Calculated properties

Formula & Symmetry & Case & experiment & Functional & Volume [Å³/atom] \\
\hline
tetragonal Ga2SiTe & I-42d, #122 & +1% uniaxial strain along [001] & - & PET-OMAD-S (machine-learned potential) & 25.5 \\
Bi3AsO4F4 & P1 & - & - & HSE06+D3(BJ) & 16.8 \\
rhombohedral MgGe2 & R-3m, #166 & - & - & HSE06 & 20.9 \\
AlB2-type titanium diboride & P6/mmm, #191 & - & volume 8.59 Å³/atom (diffraction) & rSCAN & 8.5 \\
trigonal AgCu3Pt2 & P3m1, #156 & - & - & r2SCAN & 13.9 \\
trigonal V2SSe2Te & P3m1, #156 & - & - & HSE06+D3(BJ) & 20.0 \\
orthorhombic MgCd3S2Te2 & Fmm2, #42 & - & - & r2SCAN & 29.4 \\
Cs2NaIrF6 & Fm-3m & - & - & HSE06 & 17.2 \\
Bi2Se3 & R-3c & - & Bi2Se3 (R-3m): volume 28.38 Å³/atom (diffraction) & r2SCAN & 31.5 \\
D019 WCo3 & - & +3% biaxial strain in the (10-10) plane & unstrained WCo3 (P63/mmc): volume 11.69 Å³/atom (diffraction) & BEEF-vdW & 12.1 \\
triclinic CsYIn2BrCl5 & P1, #1 & - & - & HISS & 37.6 \\
B2 RuAl & Pm-3m & -1% biaxial strain in the (110) plane & unstrained RuAl (Pm-3m): volume 13.39 Å³/atom (diffraction) & r2SCAN-L & 13.2 \\
Cs3Ag3Sb2 & R-3m & - & - & PBEsol & 35.6 \\
cubic Mg2NiPd & Fm-3m, #225 & - & - & optPBE-vdW & 15.3 \\
tetragonal CdZn4Se5 & I-4m2, #119 & - & - & PET-MAD-S 1.6 (machine-learned potential) & 23.9 \\
monoclinic Zr2TaNbO8F2 & P2, #3 & +1.5% biaxial strain in the (001) plane & - & r2SCAN+D3(BJ)-ATM & 13.5 \\
trigonal TaNb5S6 & P-31m, #162 & - & - & r2SCAN+SOC & 15.5 \\
Au2Ga2SSe3 & C2 & - & - & SevenNet-0 (machine-learned potential) & 24.2 \\
RbCu3OSe & P3m1 & - & - & MACE-MPA-0 (machine-learned potential) & 23.8 \\
tetragonal LuSc3S4F4 & I4mm, #107 & - & - & SevenNet-0+D3(BJ) (machine-learned potential) & 14.1 \\
trigonal Hf2S (dihafnium sulfide) & P-3m1, #164 & - & - & optB88-vdW & 19.4 \\
tetragonal SrCo2As2 & I4/mmm, #139 & - & - & PBEsol & 17.4 \\
tetragonal Y2FeZnC & P4/mmm, #123 & - & - & PBEsol & 17.4 \\
orthorhombic ScInN2 & Amm2, #38 & - & - & PET-OMAD-S (machine-learned potential) & 11.9 \\